Simulation summary

Ag [Im-3m]
functional: LAK
volume: 20 Å³ per atom
experiment: Ag (Fm-3m): volume = 17.05 Å³/atom (293 K, diffraction)

rutile NiF2 [P42/mnm]
functional: PBE
remark: not the ground state
calculated band gap: 0.0 eV
experiment: band gap = 9.0 eV

Cd2AuAg [Fm-3m]
functional: PBEsol
density of states within about 0.2 eV of the Fermi level: 0.246 states/eV per atom
mean Fermi velocity: 14.59 10⁵ m/s

anti-Th3P4-type La4Sb3, -1.6% uniaxial strain parallel to [111]
functional: PBE
lattice constant a: 9.694 Å
density: 6.716 g/cm³
mean distance to the nearest neighbour: 3.219 Å
shortest distance from Sb to its first shell of neighbours: 3.217 Å
longest distance from Sb to its first shell of neighbours: 3.518 Å
mean transverse strain: 0.532 %
experiment: unstrained La4Sb3 (I-43d): a = 9.649 Å (powder X-ray diffraction)